CdS2O3·2H2O (P2_1/c)
functional: r2SCAN+rVV10
volume: 11.3 Å³/atom
experiment: volume = 11.69 Å³/atom (293 K, diffraction)

arsenic(III) oxide (As2O3) (P2_1)
functional: r2SCAN+rVV10
volume: 15.9 Å³/atom
experiment: As2O3 (P21/c): volume = 16.25 Å³/atom (100 K, diffraction)